Calculations on ScIn3O6 (R3) with PBEsol yield a volume per atom of 12.5 Å³/atom.
When NbYO4 (C2/c) is measured, the volume is 12.22 Å³/atom (diffraction). Calculations on NbYO4 (P2/c) with MACE-MPA-0 (machine-learned potential) yield a volume per atom of 12.7 Å³/atom.
Experimentally, MoAl5 (P6322) has a volume of 15.43 Å³/atom (diffraction). Calculations on MoAl5 (P6322) with EAM (force field) yield a volume per atom of 17.0 Å³/atom.
With PET-OMat-S (machine-learned potential), we obtain for CoMoSi (Pnma) a volume per atom of 12.6 Å³/atom.
In experiments on PbS (Fm-3m), the volume is 25.91 Å³/atom (150 K, diffraction). Calculations on galena (PbS) with LDA yield a volume per atom of 24.8 Å³/atom.
Experiment gives WZnO4 (P2/c) a volume of 11.07 Å³/atom (293 K, diffraction). Calculations on WZnO4 (P2/c) with SevenNet-l3i5 (machine-learned potential) yield a volume per atom of 11.6 Å³/atom.
Calculations on TaNbN2 (Cmc21) with PET-OMat-S (machine-learned potential) yield a volume per atom of 11.0 Å³/atom.
In experiments on SnKAs (P63mc), the volume is 31.21 Å³/atom (diffraction). With PBEsol, we obtain for SnKAs (P6_3mc) a volume per atom of 30.8 Å³/atom.
As measured, PbO (Pbcm) has a volume of 19.22 Å³/atom (diffraction). With rVV10, we obtain for beta-PbO (Pbcm) a volume per atom of 20.0 Å³/atom.
Calculations on ordered Ga0.5Al0.5Sb (R3m) with MACE-MPA-0+D3(BJ) (machine-learned potential) yield a volume per atom of 28.8 Å³/atom.
Experiment gives Pd (Fm-3m) a volume of 14.75 Å³/atom (diffraction). With PBEsol, we obtain for Pd (Fm-3m) a volume per atom of 14.6 Å³/atom.
With SevenNet-0 (machine-learned potential), we obtain for wolframite-type ScTaO4 (P2/c) a volume per atom of 12.0 Å³/atom.
Calculations on GaCuSSe (P3m1) with PBEsol yield a volume per atom of 20.5 Å³/atom.
With PET-OMat-S+D3(BJ) (machine-learned potential), we obtain for ordered InSe0.5S0.5 (R3m) a volume per atom of 27.8 Å³/atom.
With r2SCAN, we obtain for VWSi (P-62m) a volume per atom of 14.0 Å³/atom.
In experiments on Co (Fm-3m), the volume is 11.13 Å³/atom (291 K, diffraction). With r2SCAN, we obtain for Co (Fm-3m) a volume per atom of 10.8 Å³/atom.
With MACE-MPA-0 (machine-learned potential), we obtain for In2Ga2AlSb5 (Cm) a volume per atom of 32.2 Å³/atom.
Calculations on ReTiSi (P-62m) with PBE yield a volume per atom of 14.5 Å³/atom.
With GFN1-xTB (tight binding), we obtain for ordered Sn0.25Si0.25Ge0.5 (P-4m2) a volume per atom of 25.2 Å³/atom.
Experimentally, CuI (F-43m) has a volume of 29.08 Å³/atom (diffraction). Calculations on CuI (P3m1) with PBE+D3(BJ) yield a volume per atom of 25.5 Å³/atom.
Measurements on PbCsBr3 (Pm-3m) find a volume of 40.45 Å³/atom (diffraction). With PET-OMat-S+D3(BJ) (machine-learned potential), we obtain for cubic PbCsBr3 (Pm-3m) a volume per atom of 41.6 Å³/atom.
Calculations on ordered Mg0.2Hg0.8S (R3m) with PBE yield a volume per atom of 26.2 Å³/atom.
Measurements on H2NiO2 (P-3m1) find a volume of 7.80 Å³/atom (293 K, diffraction). Calculations on β-H2NiO2 with r2SCAN+rVV10 yield a volume per atom of 7.4 Å³/atom.
With PBEsol, we obtain for LaNd3Zr4O14 (R-3m) a volume per atom of 13.7 Å³/atom.